Simulation summary

Q: What does DD-r2SCANH with spin-orbit coupling give for hexagonal As4GaNa3Sr3 (#186)?
A: The DD-r2SCANH minimum direct gap minus fundamental gap is 0.00 eV.

Q: What does r2SCAN+rVV10 give for the (001) surface of SrSeO3 (P21/m) (remark: about 0.4 eV more on a face of like energy)?
A: The electron affinity χ from a semilocal functional is 1.86 eV and the ionisation potential from a semi-local functional is 5.89 eV.

Q: What does r2SCAN give for Mg16Hf7TcO32 (C2/m)?
A: The shear modulus μ is 64 GPa and the Young's modulus (Y) is 167 GPa.

Q: What does r2SCAN give for the (100) surface of ZrWTc2 (Fm-3m)?
A: The γ_surf is 3.0 J m-2.

Task: estimate the r2SCAN result for hexagonal BGa3Nb5 (#193).
Answer: volume 16 Å^3/atom

Task: estimate the r2SCAN+rVV10 result for orthorhombic NiTe2V (#53).
Answer: exfoliation energy (E_exf) 22.38 meV Å⁻²

Task: estimate the r2SCAN+rVV10 result for monoclinic Ag2AuBr6 (#14).
Answer: ρ_calc 5.89 g/cc, formation energy with respect to competing phases 24 meV/atom, cohesion energy 2.39 eV/atom and density of states at the Fermi energy 0.31 per eV per atom

Task: estimate the r2SCAN result for tetragonal Ga6Gd (#125).
Answer: ρ_calc 7.17 g/cc, formation energy with respect to competing phases -17 meV/atom, cohesion energy 3.35 eV/atom and density of states at the Fermi energy 0.14 per eV per atom

Q: What does r2SCAN give for Ba4Fe4O11 (Cmmm)?
A: The ρ_calc is 6.27 g/cc, the formation energy with respect to competing phases is 24 meV/atom and the cohesion energy is 5.33 eV/atom.

Q: What does r2SCAN give for orthorhombic Ag2GaSr (#62)?
A: The ρ_calc is 6.85 g/cc, the formation energy with respect to competing phases is 49 meV/atom, the cohesion energy is 2.90 eV/atom and the density of states at the Fermi energy is 0.32 per eV per atom.

Task: estimate the HSE06 result for trigonal Ca24Co5InO36 (#147).
Answer: volume 12 Å^3/atom

Task: estimate the r2SCAN result for a (0 1 1)-oriented orthorhombic Ga9Ni2Y3 surface (#71) (non-spin-polarized).
Answer: work function Φ 4.1 eV

Q: What does r2SCAN give for the (11-2) surface of Fe2CoAl8 (C2/m)?
A: The γ_surf is 1.5 J m-2.

When ZrW2O8 (P213) is measured, the volume is 17.44 Å³/atom (diffraction).
Task: estimate the r2SCAN result for ZrW2O8 (P213).
Answer: volume 18 Å^3/atom

Task: estimate the r2SCAN result for a C interstitial defect in tetragonal CoNiSi4 (#123).
Answer: binding energy E_b of one inserted C atom -3.93 eV, ΔV on adding one C atom 11.9 Å3 and change in the cell's net magnetic moment due to a single carbon interstitial 0.69 Bohr magnetons

Q: What does r2SCAN+D4 give for a (0001)-oriented rhombohedral Bi3SbTe6 surface (#160)?
A: The γ_surf is 0.1 J m-2.